Simulation summary

When N32 O3 Sc34 Sr1 [I4/m, no. 87] is calculated with r²SCAN, the mean atomic volume is 11.5 Å3/atom.
When Se2 Te4 W3 [C2/c, no. 15] is calculated with r2SCAN+rVV10, the mean atomic volume is 24.2 Å3/atom.
When Ca2Sc5O9 [C2/m] is calculated with r²SCAN, the mean atomic volume is 11.8 Å3/atom.
When Ag3 O4 Zr1 [C2/m, no. 12] is calculated with r²SCAN, the mean atomic volume is 15.7 Å3/atom.
When Cl4 Zr1 [P21212, no. 18] is calculated with r2SCAN+rVV10, the mean atomic volume is 26.0 Å3/atom. In the lab, Cl4 Zr1 (P2/c) shows a volume of 27.82 Å³/atom (diffraction).
When LiB2C2 [R-3m] is calculated with r2SCAN+D4, the mean atomic volume is 8.3 Å3/atom.
When Cu2 Sc1 Se3 Te1 Y1 [Pm, no. 6] is calculated with HSE, the mean atomic volume is 24.1 Å3/atom.
When Ba10(AsO4)6(O2) [P-3] is calculated with r²SCAN, the mean atomic volume is 17.5 Å3/atom.
We ran HSE on GaN [P6cc] and found that its mean atomic volume is 14.1 Å3/atom. Measurements on GaN (P63mc) find a volume of 11.52 Å³/atom (diffraction).
We ran r²SCAN on Ag2 Ge1 Hg1 S2 Se2 [C2, no. 5] and found that its mean atomic volume is 24.8 Å3/atom.
When As15 Ba7 Ge1 K1 Ni9 Ru3 Zn4 [Pmm2, no. 25] is calculated with r²SCAN, the mean atomic volume is 21.1 Å3/atom.
We ran r²SCAN on MgS [P63/mmc] and found that its mean atomic volume is 18.0 Å3/atom. When MgS (Fm-3m) is measured, the volume is 17.61 Å³/atom (diffraction).
We ran r²SCAN on KIr2O3(OH) [R-3m] and found that its mean atomic volume is 13.3 Å3/atom.
We ran r²SCAN on Ca1 La2 Ni1 O6 [P21/c, no. 14] and found that its mean atomic volume is 12.8 Å3/atom.
We ran r²SCAN on scheelite-type ZrSiO4 and found that its mean atomic volume is 9.8 Å3/atom. When it is measured, the volume is 10.09 Å³/atom (diffraction).
When TaWCoSn [I4/mmm] is calculated with r²SCAN, the mean atomic volume is 17.2 Å3/atom.
When Al1 Cu1 Hg1 Te3 [C2221, no. 20] is calculated with r2SCAN+rVV10, the mean atomic volume is 29.4 Å3/atom.
We ran r²SCAN on La47 N1 Ni15 Sc1 [Cm, no. 8] and found that its mean atomic volume is 30.2 Å3/atom.
We ran r²SCAN on Sr3VO4(AsO4) [R3] and found that its mean atomic volume is 14.0 Å3/atom.
We ran r²SCAN on Ti2ReNi2Ga [P-3m1] and found that its mean atomic volume is 13.4 Å3/atom.
We ran r²SCAN on Ag1 C1 Ti2 [P-3m1, no. 164] and found that its mean atomic volume is 14.2 Å3/atom.
We ran r²SCAN on TiTaN2 [P4/mmm] and found that its mean atomic volume is 10.1 Å3/atom.
We ran r²SCAN on Al1 Ge3 Ru4 [Pmmm, no. 47] and found that its mean atomic volume is 13.5 Å3/atom.
We ran r2SCANh on Ag32 As1 N15 O16 S8 [P1, no. 1] and found that its mean atomic volume is 15.5 Å3/atom.
We ran HSE06+D3 on GaSeBr [R3m] and found that its mean atomic volume is 26.5 Å3/atom.
We ran HSEsol on K8Ba8Nb7ReS32 [Pm] (no spin) and found that its mean atomic volume is 28.0 Å3/atom.
We ran r2SCAN+rVV10 on Ba1 H1 K1 O2 [Cmcm, no. 63] and found that its mean atomic volume is 16.8 Å3/atom.
We ran BEEF-vdW on Mg4Ni3Pt9 [Pm-3m] and found that its mean atomic volume is 15.3 Å3/atom.
When Al2 Cd1 S4 [Pnma, no. 62] is calculated with r²SCAN, the mean atomic volume is 20.2 Å3/atom. In experiments on Al2 Cd1 S4 (I-4), the volume is 22.82 Å³/atom (diffraction).
When Sn(PO4)(OH)·H2O [P-1] is calculated with r²SCAN, the mean atomic volume is 11.0 Å3/atom.
We ran r2SCAN+rVV10 on Ru2 Si1 Th1 [Cmcm, no. 63] and found that its mean atomic volume is 18.4 Å3/atom.
We ran r²SCAN on Li3 N12 Ti8 [Cmmm, no. 65] and found that its mean atomic volume is 9.7 Å3/atom.